Calculated properties

Crystal & Symmetry & System & Functional & Remark & Highest optical phonon frequency at Γ [cm⁻¹] & observed \\
\hline
ZnCa3O4 & Pm, no. 6 & - & MACE-MPA-0 (machine-learned potential) & without LO-TO splitting & 460 & - \\
HP3-silicon(IV) sulfide & - & -0.5% uniaxial strain along [100] & PET-OMat-S (machine-learned potential) & without LO-TO splitting & 528 & unstrained SiS2 (bulk chain structure of edge-sharing tetrahedra, Ibam): highest zone-centre phonon = 630 cm⁻¹ (Raman) \\
ordered In0.6Ga0.4N & I-4m2, no. 119 & - & PET-OMAD-S (machine-learned potential) & without LO-TO splitting & 624 & - \\
rhombohedral graphite (carbon) & - & -2% uniaxial strain along [11-20] & DFT (LDA) & without LO-TO splitting & 1651 & unstrained C (diamond, Fd-3m): highest zone-centre phonon = 1332 cm⁻¹ (single crystal, Raman) \\
Zr2InScB4 & Cmmm, no. 65 & - & DFT-PBEsol & without LO-TO splitting & 514 & - \\
Li4CuNI2 & Immm & - & PET-MAD-S 1.6 (machine-learned potential) & without LO-TO splitting & 618 & - \\
ZnSc2SnN4 & I-4 & - & DFT-PBEsol & without LO-TO splitting & 625 & - \\
CaIr2As2 & I4/mmm & - & DFT (r2SCAN) & without LO-TO splitting & 269 & - \\
Zn5RhCa & P4/mmm, no. 123 & - & SevenNet-l3i5 (machine-learned potential) & without LO-TO splitting & 205 & - \\
MgAg2SnTe4 & I-4 & -1.2% uniaxial strain along [100] & MACE-MPA-0 (machine-learned potential) & without LO-TO splitting & 217 & - \\
AlRbSe2 & R-3m, no. 166 & - & DFT-PBEsol & without LO-TO splitting & 351 & - \\
TaHfMoS6 & P3m1 & - & rVV10 & without LO-TO splitting & 405 & - \\